Simulation summary

## MgSn4ZnO6 (Cm), sheet, 2 layers
rVV10 results
remark: doubtful
ionization potential (IP): 4.9 eV

## monoclinic TaRhO₄ (#13), (001) surface, 5.1 Å slab
BEEF-vdW results
ionization potential (IP): 5.9 eV

## monoclinic GaIn₃N₂As₂ (#8), (010) surface, 9.6 Å slab
DFT-PBEsol results
ionization potential (IP): 4.9 eV

## orthorhombic HfCu₂BaSe₄ (#23), (100) surface, 12.6 Å slab
hybrid DFT (HSE06) results
ionization potential (IP): 5.9 eV

## tetragonal AlGa₄Sb₅ (#82), (100) surface, 19.4 Å slab
TASK results
ionization potential (IP): 4.9 eV

## orthorhombic YGe₂NbO₆ (#38), (010) surface, 6.2 Å slab
DFT (LDA) results
ionization potential (IP): 6.4 eV

## CsCuS (Cmcm), (100) surface, 7.9 Å film
optPBE-vdW results
ionization potential (IP): 3.0 eV

## Zn3SeTe2 (P63mc), (10-10) surface, 3.6 Å film
DFT (r2SCAN) results
ionization potential (IP): 5.6 eV

## Cs2SeF4Cl2 (I4/m), (101) surface, 11.6 Å film
HISS+SOC results
ionization potential (IP): 7.1 eV

## orthorhombic distrontium cerate (#55), (010) surface, 15.4 Å slab
hybrid DFT (HSE06) results
ionization potential (IP): 5.0 eV

## PtFr₂I₆, thin (111)-oriented layer, about 13 Å thick, orientation given in the ordered crystal's axes, with cesium in place of the outermost francium
hybrid DFT (HSE06) results
ionization potential (IP): 6.0 eV

## Ge₂Si₁₀H₃, atomically thin sheet, outermost H replaced by Br
DFT (r2SCAN) results
ionization potential (IP): 5.4 eV

## trigonal TlPbCsCl₆ (#149), (11-20) surface, 14.4 Å slab
DFT-PBEsol results
ionization potential (IP): 6.8 eV

## monoclinic Zr₂Hf₃S₂Se₈ (#8), atomically thin sheet, 1-layer-thick film
HSEsol+SOC results
ionization potential (IP): 6.1 eV

## silver aluminate, thin (100)-oriented layer, thickness: approx. 11 Å
DFT-PBEsol results
ionization potential (IP): 5.4 eV

## SrPtWO6 (P312), (11-20) surface, 7.9 Å film
DFT (r2SCAN) results
remark: doubtful: a missing or small moment may come from starting with too little spin, or none
ionization potential (IP): 5.9 eV

## rhombohedral silicon phosphide (#160), atomically thin sheet, N = 2 layers
r²SCAN+D3(BJ) results
ionization potential (IP): 5.6 eV

## monoclinic barium metaniobate (#12), (110) surface, 10.8 Å slab
DFT (r2SCAN) results
ionization potential (IP): 6.9 eV

## Cd2HgSe2Te (Imm2), (100) surface, 11.0 Å film
DFT-PBEsol results
ionization potential (IP): 5.2 eV

## Tl2HSBr, (100) film, about 12 Å thick (on the ordered crystal's own axes), with Cs for the outermost Tl
HSEsol results
ionization potential (IP): 4.6 eV

## trigonal lead iodide (#156), atomically thin sheet, N = 3 layers
rVV10 results
ionization potential (IP): 6.3 eV

## rhombohedral InLi₂RbCl₆ (#148), (11-20) surface, 12.7 Å slab
HSEsol+SOC results
ionization potential (IP): 8.3 eV

## KCO2H (Cmcm), (100) surface, 5.8 Å film
DFT (LDA) results
ionization potential (IP): 6.7 eV

## BaCuSeF (P4/nmm), (100) surface, 4.2 Å film
DFT-PBEsol results
ionization potential (IP): 3.6 eV
experiment: BaCuSeF (P4/nmm): ionisation energy 5.17 eV (film, XPS/UPS)

## LiRhS2 (P-3m1), (10-10) surface, 6.2 Å film
TASK results
ionization potential (IP): 5.7 eV

## PtVSe₄, atomically thin sheet
hybrid DFT (HSE06) results
remark: doubtful
ionization potential (IP): 5.6 eV

## CdGeN2, (010) film, about 14 Å thick (on the ordered crystal's own axes), with Hg for the outermost Cd
DFT (r2SCAN) results
ionization potential (IP): 6.1 eV

## TiHf₃S₃Se₅, atomically thin sheet
hybrid DFT (HSE06) results
ionization potential (IP): 6.1 eV

## cubic cadmium oxide (#223), (111) surface, 7.2 Å slab
DFT-PBEsol results
ionization potential (IP): 6.0 eV

## tetragonal SnCa₃Se₄ (#123), (110) surface, 11.8 Å slab
hybrid DFT (HSE06) results
ionization potential (IP): 4.5 eV

## orthorhombic Sc₂YN₃ (#63), (100) surface, 11.4 Å slab
r²SCAN+D3(BJ) results
ionization potential (IP): 3.5 eV

## trigonal Ge₂Bi₂Se₅ (#164), atomically thin sheet, N = 2 layers
rSCAN results
ionization potential (IP): 5.5 eV